rhombohedral PbSnP2 (R3m) by PET-OMAD-S+D3(BJ) (machine-learned potential) (remark: without LO-TO splitting) => top zone-centre optical mode 375 cm⁻¹
orthorhombic Na3ZrF8 (Cmcm) by SevenNet-l3i5+D3(BJ) (machine-learned potential) (remark: without LO-TO splitting) => top zone-centre optical mode 578 cm⁻¹
tetragonal ZrTi2N2O (I4mm) by MACE-MPA-0 (machine-learned potential) (remark: without LO-TO splitting) => top zone-centre optical mode 545 cm⁻¹
wurtzite BeS, at p = 10 GPa by DFT (PBE) (remark: without LO-TO splitting) => top zone-centre optical mode 666 cm⁻¹
rhombohedral Al8P7As (R3) by GFN1-xTB (tight binding) (remark: without LO-TO splitting) => top zone-centre optical mode 397 cm⁻¹
beta-Sn3N4 (P63/m) by PET-OMat-S (machine-learned potential) (remark: without LO-TO splitting) => top zone-centre optical mode 734 cm⁻¹
orthorhombic Zn3Cd3STe5 (Pmmm) by MACE-MPA-0 (machine-learned potential) (remark: without LO-TO splitting) => top zone-centre optical mode 198 cm⁻¹
wurtzite CuH, (10-10) biaxial strain, ε = -2% by DFT (PBEsol) (remark: without LO-TO splitting) => top zone-centre optical mode 1209 cm⁻¹
trigonal Dy2CF2 (P-3m1) by SevenNet-l3i5 (machine-learned potential) (remark: without LO-TO splitting) => top zone-centre optical mode 463 cm⁻¹
rhombohedral Ge3Si3N8 (R3) by DFT (PBE) (remark: without LO-TO splitting) => top zone-centre optical mode 882 cm⁻¹
rhombohedral MgZnO2 (R-3m), under uniaxial strain of +2% in the [1-100] direction, other dimensions fixed by DFT (PBEsol) (remark: without LO-TO splitting) => top zone-centre optical mode 522 cm⁻¹
cooperite (PtS), (001) biaxial strain, ε = -0.75% by DFT (PBE) (remark: without LO-TO splitting) => top zone-centre optical mode 454 cm⁻¹
monoclinic Ti3Mo3Si5 (Cm) by PET-OMat-S (machine-learned potential) (remark: doubtful: it relaxed to a cell whose proportions differ from the given one's by over 8%; without LO-TO splitting) => top zone-centre optical mode 494 cm⁻¹
monoclinic PNbS5 (Pm) by PET-MAD-S 1.6 (machine-learned potential) (remark: doubtful: it relaxed to a cell whose proportions differ from the given one's by over 8%; without LO-TO splitting) => top zone-centre optical mode 633 cm⁻¹
orthorhombic K2PbSnICl5 (Pmmm) by PET-MAD-S 1.6+D3(BJ) (machine-learned potential) (remark: without LO-TO splitting) => top zone-centre optical mode 266 cm⁻¹
WMoSe4, 2D sheet by Stillinger-Weber (force field) (remark: without LO-TO splitting) => top zone-centre optical mode 392 cm⁻¹
monoclinic Pt3PdSi4 (Pm) by SevenNet-0 (machine-learned potential) (remark: without LO-TO splitting) => top zone-centre optical mode 333 cm⁻¹
hexagonal CdTe by TPSS (remark: without LO-TO splitting) => top zone-centre optical mode 134 cm⁻¹; vs measured: CdTe (F-43m): highest zone-centre phonon = 141 cm⁻¹ (Raman scattering)
hexagonal Ta2NbP3 (P-6) by revPBE (remark: without LO-TO splitting) => top zone-centre optical mode 408 cm⁻¹
tetragonal Pt2Ni2GeSi3 (P4mm) by DFT (PBE) (remark: without LO-TO splitting) => top zone-centre optical mode 426 cm⁻¹
B1 CaO, at p = 3 GPa by TPSS (remark: without LO-TO splitting) => top zone-centre optical mode 296 cm⁻¹; vs measured: CaO (Fm-3m) at ambient pressure: highest zone-centre phonon = 295 cm⁻¹ (infrared dielectric response)
monoclinic Ge2Sb2Se2Te3 (Cm) by PET-OMat-S (machine-learned potential) (remark: without LO-TO splitting) => top zone-centre optical mode 166 cm⁻¹
SnZnO2 (R3m) by MACE-MPA-0 (machine-learned potential) (remark: without LO-TO splitting) => top zone-centre optical mode 515 cm⁻¹
hexagonal K5SeCl3 (P-62m) by PET-OMAD-S (machine-learned potential) (remark: without LO-TO splitting) => top zone-centre optical mode 183 cm⁻¹
trigonal Sc2AlN3 (P-3m1) by DFT (PBEsol) (remark: without LO-TO splitting) => top zone-centre optical mode 699 cm⁻¹
HfZrO4 (P-4m2), +1.6% uniaxial strain along [110], other dimensions held by DFT (PBE) (remark: without LO-TO splitting) => top zone-centre optical mode 623 cm⁻¹
GaBP2 (P3m1), +2% biaxial strain in the (0001) plane, other dimensions held by DFT (LDA) (remark: without LO-TO splitting) => top zone-centre optical mode 708 cm⁻¹
orthorhombic Cd2HgS3 (Imm2), under biaxial strain of -2.25% in the (001) plane, other dimensions fixed by Stillinger-Weber (force field) (remark: without LO-TO splitting) => top zone-centre optical mode 390 cm⁻¹
tetragonal Sr2ZrTiO6 (P4/mmm) by MACE-MPA-0 (machine-learned potential) (remark: without LO-TO splitting) => top zone-centre optical mode 782 cm⁻¹
tetragonal NaLaBi (I4/mmm) by MACE-MPA-0 (machine-learned potential) (remark: without LO-TO splitting) => top zone-centre optical mode 127 cm⁻¹
MnP-type NiSi by DFT (PBE) (remark: without LO-TO splitting) => top zone-centre optical mode 397 cm⁻¹; vs measured: NiSi (Pnma): highest zone-centre phonon = 398 cm⁻¹ (film, Raman scattering at room temperature)
WZ GaAs, (10-10) biaxial strain, ε = -1% by MACE-MPA-0 (machine-learned potential) (remark: without LO-TO splitting) => top zone-centre optical mode 249 cm⁻¹; vs measured: GaAs (P63mc): highest zone-centre phonon = 267 cm⁻¹ (nanostructure, Raman scattering at room temperature)